C1 Mo2 Si1 (space group Pmn21) by r²SCAN => cell length a 3.007 Å, cell parameter along the b axis 6.586 Å, unit-cell parameter c 5.201 Å, crystallographic density Dx 7.481 g/cm^3, average distance from each atom to its closest neighbor 2.179 Å
NiAs-type ScTe (space group P63/mmc), uniaxial [11-20] strain of -1.5% by HSE06 => calculated VBM–CBM gap 0.00 eV
Cu2 In1 Pd3 (space group P-6m2) by r2SCAN+SOC => atomic volume 15.1 Å3/atom
B1 La1 N2 (space group R-3m), -2.25% biaxial strain parallel to (10-10) by vdW-DF-C09 => atomic volume 16.2 Å3/atom [experiment: unstrained B1 La1 N2 (P-1): volume 12.64 Å³/atom (diffraction)]
B2 N1 Rh2 Sr1 (space group I4/mmm) by SevenNet-0 (machine-learned potential) => bulk modulus 190 GPa
B5Bi2As2Sb (space group R3m), -1% biaxial strain in the (0001) plane by mTASK => calculated minimum direct band gap 0.784 eV
TaMoSi2C4 (space group P3m1), at 4 GPa by r²SCAN (remark: without LO-TO splitting) => maximum zone-center phonon frequency (no LO-TO splitting) 775 cm-1
Hg2 Mg2 S3 Se1 (space group R3m) by MACE-MPA-0 (machine-learned potential) (remark: without LO-TO splitting) => maximum zone-center phonon frequency (no LO-TO splitting) 335 cm-1
In1 La7 (space group Fm-3m) by HSE06 => density of electronic states g(E) within roughly 0.2 eV on either side of the Fermi level 1.057 states/eV per atom
Al1 N3 Sc2 (space group P-3m1) by HSE06 => calculated VBM–CBM gap 1.41 eV
Au2 Ga1 Y2 (space group Cmmm) by rev-vdW-DF2 => density of electronic states g(E) within roughly 0.2 eV on either side of the Fermi level 0.624 states/eV per atom
Hf1 S2 Se2 Zr1 (space group Cm), uniaxially strained by +3% along [010], zero transverse strain by HSE06+D3 => average distance from each atom to its closest neighbor 2.582 Å, d_min(S–first shell) 2.526 Å, maximum first-shell bond length around sulfur 2.573 Å